First-principles data

CoPdNi [I4mm, tetragonal]; PBEsol; softest optical mode frequency at q = 0 (negative if unstable) 148.0 cm-1
LiAuS [Fddd, orthorhombic], neutral S vacancy (V_S), supercell size: 24 atoms; HSE06@PBE; calculated width of the largest electronic gap close to EF 2.179 eV; calculated occupied-unoccupied gap 2.179 eV
2H-WTe2 [P63/mmc], sheet, 2 layers; PBE0@PBE; calculated lowest direct band-gap energy E_dir 2.256 eV
RhCo(001) surface [C2/m, monoclinic], 11.8 Å thick film; PBEsol; E_surf 2.65 J m-2
3R-TaS₂, ultrathin sheet, layer count 1; PBE+rVV10L; DOS within ~0.2 eV of EF 0.749 states/eV per atom
CdO, (110)-oriented slab, approximately 9 Å thick, with Mg on the outermost Cd sites; PBEsol; calculated band-gap energy 0.93 eV
NaLiTaNbO₆ [R3, rhombohedral]; PBE; E_form -2.60 eV per atom
HfTiN₂ [P4/mmm, tetragonal], W dopant on a Ti site (W_Ti), site fraction 1/8; LDA; ΔE_sub 3.46 eV
Mg₃Sc(111) surface [Pm3̄m, cubic], 7.8 Å thick film; WC (remark: doubtful: it includes the strain energy of another functional's geometry); E_surf 0.95 J m-2
rock-salt ScN [Fm-3m], (110) surface, 14.2 Å film; PBE (remark: doubtful: it includes the strain energy of another functional's geometry); E_surf 2.71 J m-2
Ga₇P₄Sb₃ [R3, rhombohedral]; PBE; Debye temperature derived from elastic moduli 329.3 K; harmonic mean of the directional hole effective masses 0.104 m₀
Ge₂N₂O [Cm, monoclinic], neutral Ge vacancy (V_Ge), vs. pure elements, 30 atoms/cell; PBEsol; formation energy 10.26 eV
Ba₂TiNbO₆ [Fm3̄m, cubic]; AM05; DOS within ~0.4 eV of EF 0.207 states/eV per atom
Ta₈B₃C [P422, tetragonal]; MACE-MPA-0 (machine-learned potential); bulk elastic modulus 262 GPa
face-centered cubic Ir; PBEsol; V/N 14.1 Å^3/atom; vs observed: volume = 14.15 Å³/atom (diffraction)
NbW₂(010) surface [Cmmm, orthorhombic], 4.5 Å thick film; PBE; E_surf 2.83 J m-2
InBi [P4/nmm], (100) surface, 9.9 Å film; PBE; DOS within ~0.2 eV of EF 0.415 states/eV per atom
Hf₂ZrS₃Se₃, neutral Zr-on-Hf antisite (Zr_Hf) (next to 2 S and 4 Se) in a sheet, supercell size: 27 atoms; WC (remark: doubtful); CBM depth below vacuum 5.13 eV
KNa4Ba [P-6m2], neutral Na-on-K antisite, 36-atom cell, from the pure elements; PBEsol; formation energy 0.06 eV
LiCoF₄ [P2₁/c, monoclinic], neutral Li vacancy (V_Li), supercell size: 36 atoms; PBE (remark: not the ground state; doubtful); net spin magnetic moment per cell 15 μ_B
GdH₃O₃ [P6₃/m, hexagonal], neutral O vacancy (V_O), supercell size: 28 atoms; r2SCAN; net spin magnetic moment per cell 28 μ_B; largest atomic spin magnetic moment 6.765 μ_B
Ta₂WSi₆(001) surface [C222, orthorhombic], 19.7 Å thick film; PBEsol; DOS within ~0.2 eV of EF 0.480 states/eV per atom
Ga₂AlAs₃(010) surface [Cm, monoclinic], 12.1 Å thick film; PBEsol; mean nearest-neighbor separation 2.450 Å; film thickness measured between the outermost atomic centers 10.57 Å; minimum atomic pair distance r_min 2.429 Å
ZnF₂ [P6₂22, hexagonal]; GLLB-SC; electron effective mass m* 0.68 m₀